Computed values

Crystal; Symmetry; System; Functional; Remark; Result; measured
N6TiZr5; #164; neutral N vacancy (site 2 of 3), 36-atom cell, from the pure elements; HSE06; doubtful: it includes the strain energy of another functional's geometry; defect formation energy 2.77 eV; -
UCrC2; Pnma; B substituting for C (6-fold site), 1 in 16; PBEsol; -; density of states within about 0.4 eV of the Fermi level 0.954 states/eV per atom; -
CrB-type strontium monogermanide (001) surface; -; 18.6 Å film; r2SCAN+SOC; -; work function 2.74 eV; -
Ca2CrNbO6 (010) surface; #14; 5.5 Å film; r2SCAN+rVV10; not the ground state; largest spin moment on one atom 2.327 μB; -
Ca2ZnO3; Cmc21; (110) surface, 11.2 Å film; LDA; doubtful: the cells may differ in a second way, such as a distortion that only some of them made, so their differences needn't come from the stated change; electron affinity 1.90 eV; -
Li2ZnCdAs2; P-4m2; -; r2SCAN; -; "elastic constant C44 42.65 GPa; Poisson's ratio (Hill average) 0.217; longitudinal speed of sound in a polycrystal 4.653 km/s; transverse speed of sound in a polycrystal 2.797 km/s; elastic Debye temperature 345.9 K"; -
potassium iodate (KIO3); #146; neutral K vacancy (12-fold site), 40-atom cell, from the pure elements; HSE06; doubtful: it includes the strain energy of another functional's geometry; defect formation energy 5.36 eV; -
BiCaCu; #129; -; LDA; -; volume 22.8 Å³/atom; -
MnPd2Ga; -; (100) film, about 8 Å thick ({110} on the underlying tetragonal axes); LDA; doubtful; "density of states within about 0.2 eV of the Fermi level 0.602 states/eV per atom; spin polarisation near the Fermi level -10.56 %"; -
Y3Rh9Sn3Si2; P-62m; Sc substituting for Y, 1 in 6; PET-OMat-S (machine-learned potential); -; substitution energy 0.22 eV; -
AlHf6Mo (100) surface; #139; 6.8 Å film; PBEsol; -; surface energy 1.93 J/m2; -
La5Si2Te; #69; neutral La vacancy (3-fold site), 32-atom cell, from the pure elements; HSE06; doubtful: it includes the strain energy of another functional's geometry; defect formation energy 1.19 eV; -
Ca4PtAu; C2/c; -; vdW-DF3-opt2; -; density of states within about 0.4 eV of the Fermi level 0.597 states/eV per atom; -
magnesium boron nitride (Mg3BN3); #194; P-on-N substitution (5-fold site), 1 in 24; PET-OMat-S (machine-learned potential); -; substitution energy 2.38 eV; -
Ruddlesden–Popper Sr3Ti2O7; I4/mmm; Ir substituting for Sr (9-fold site), 1 in 12; PBEsol; doubtful; theoretical widest gap near the Fermi level 0.578 eV; undoped Sr3Ti2O7 (I4/mmm): band gap = 3.44 eV (powder, 295 K, diffuse reflectance)
ordered Cs0.5Rb0.5HCl2; #97; -; vdW-DF-cx; -; "elastic constant C44 3.14 GPa; Poisson's ratio (Hill average) 0.345; longitudinal speed of sound in a polycrystal 2.795 km/s; transverse speed of sound in a polycrystal 1.361 km/s; elastic Debye temperature 150.5 K"; -
InPd; -; (001) slab, about 10 Å thick, with Cd for the outermost In; HSE06; -; density of states within about 0.2 eV of the Fermi level 0.281 states/eV per atom; -
ordered In0.625Ga0.125Al0.25As; #6; neutral Al vacancy (site 1 of 2), 32-atom cell, from the pure elements; HSE06; doubtful; defect formation energy 4.55 eV; -
MoTe8TiW2; #1; neutral Te-on-W antisite, 24-atom cell, from the pure elements; PET-OMAD-S (machine-learned potential); doubtful: it includes the strain energy of another functional's geometry; defect formation energy 2.06 eV; -
IS2SbSr (010) surface; #11; 7.9 Å film; HISS; -; electron affinity 2.79 eV; -
AlGa4N2P3 (11-20) surface; #160; 3.6 Å film; HSE06; doubtful: it includes the strain energy of another functional's geometry; surface energy 0.38 J/m2; -
ordered Hf0.5Zr0.5OSe; #25; neutral Hf-on-Zr antisite, 24-atom cell; HSE06@PBE; -; "theoretical widest gap near the Fermi level 1.846 eV; theoretical gap between filled and empty levels 1.846 eV"; -
hexagonal cadmium selenide; -; Sn-on-Se substitution, 1 in 18; r2SCAN+D3(BJ); doubtful: it includes the strain energy of another functional's geometry; substitution energy 3.75 eV; -
Ge2MnSc2; #127; Cu-on-Mn substitution, 1 in 6; r2SCAN; not the ground state; "density of states within about 0.4 eV of the Fermi level 0.527 states/eV per atom; spin polarisation near the Fermi level -12.08 %; net spin moment of the cell 18.28 μB; largest spin moment on one atom 3.903 μB"; -
Mg2ScZn; #99; Al-on-Zn substitution, 1 in 8; BEEF-vdW; -; substitution energy 0.10 eV; -
Ru2CuAl6; C2/m; (100) surface, 8.4 Å film; PBEsol; -; work function 3.89 eV; -
Ag2Al2Cu (10-11) surface; #166; 4.9 Å film; r2SCAN; doubtful: the reference from which the result counts may be unsound; surface energy 1.06 J/m2; -
Li2MnF5; C2/c; neutral F vacancy (next to 2 Li and 1 Mn), 32-atom cell, from the pure elements; r2SCAN+rVV10; -; defect formation energy 4.30 eV; -
HfIr10Ta5; #10; -; r2SCAN; -; "density of states within about 0.4 eV of the Fermi level 0.546 states/eV per atom; energy of mixing from Hf3Ir5 and Ta3Ir5 in the Pbam structure 17.36 meV/atom"; -
As6GaIn6Sb; #8; Te-on-As substitution (site 2 of 6), 1 in 18; PBEsol; -; theoretical gap between filled and empty levels 0.000 eV; -
BeGePAs; I212121; Bi substituting for P, 1 in 16; LDA; doubtful: it includes the strain energy of another functional's geometry; substitution energy 1.49 eV; -
ordered HfAs0.5P0.5 (10-10) surface; #166; 6.4 Å film; PBEsol; -; density of states within about 0.2 eV of the Fermi level 0.516 states/eV per atom; -